Computed values

[r²SCAN] BaGe in Cmcm: volume per atom = 33.1 Å3/atom [measured: volume = 32.45 Å³/atom (diffraction)]
[r²SCAN] Tl5TmNa2 in P4/mmm, #123: volume per atom = 27.5 Å3/atom
[r²SCAN] Y2CCl in R-3m, #166: volume per atom = 19.4 Å3/atom
[HSE] HgCu2Lu2Se5 in R3m, #160: volume per atom = 24.1 Å3/atom
[GGA-PBE] KAg2NbS4 in I-42m: volume per atom = 26.1 Å3/atom
[r2SCAN+rVV10] Na5PS4Br2 in Amm2, #38: volume per atom = 24.6 Å3/atom
[r²SCAN] PdAgNaCl6 in P312, #149: volume per atom = 22.4 Å3/atom
[r²SCAN] CuAgBa2O4 in I4/mmm, #139: volume per atom = 16.0 Å3/atom
[r2SCAN+rVV10] ScLaGe in I4/mmm, #139: volume per atom = 25.8 Å3/atom
[r²SCAN] ZnRhAs in F-43m, #216: volume per atom = 16.7 Å3/atom
[r²SCAN] GaAc3O6 in R-3, #148, treated as non-magnetic: volume per atom = 17.1 Å3/atom
[r2SCAN+rVV10] KNa2(BF4)F2 in I-4m2: volume per atom = 13.4 Å3/atom
[r²SCAN] AlWGe in P3_212, #153: volume per atom = 14.9 Å3/atom
[r²SCAN] MoNbLu2C4 in R-3m, #166: volume per atom = 12.2 Å3/atom
[r2SCAN+rVV10] alpha-PbO2-type CaCl2: volume per atom = 27.2 Å3/atom [measured: CaCl2 (Pnnm): volume = 28.09 Å³/atom (diffraction)]
[r2SCAN+rVV10] SnThPo in I4/mmm, #139: volume per atom = 30.8 Å3/atom
[r2SCAN+rVV10] NaCl-type ThN: volume per atom = 17.1 Å3/atom [measured: volume = 17.07 Å³/atom (diffraction)]
[r²SCAN] Zr2MoO12P2 in Pbcn, #60: volume per atom = 15.8 Å3/atom
[HSE] Cd2P3Cl in C2/c: volume per atom = 22.9 Å3/atom [measured: Cd2P3Cl (Cc): volume = 22.13 Å³/atom (diffraction)]
[r²SCAN] Al2GaRh in P4_2/mnm, #136: volume per atom = 17.0 Å3/atom
[r²SCAN] PbThSe in Cmcm: volume per atom = 28.5 Å3/atom
[r2SCAN+rVV10] AuHgRbSe2 in Pccm, #49: volume per atom = 32.5 Å3/atom
[r2SCAN+rVV10] SnK2Te3 in Cmc2_1, #36: volume per atom = 40.5 Å3/atom [measured: SnK2Te3 (Cmce): volume = 36.01 Å³/atom (170 K, diffraction)]
[r2SCAN+rVV10] cubic antiperovskite Ba3SbN in Pm-3m, #221: volume per atom = 32.9 Å3/atom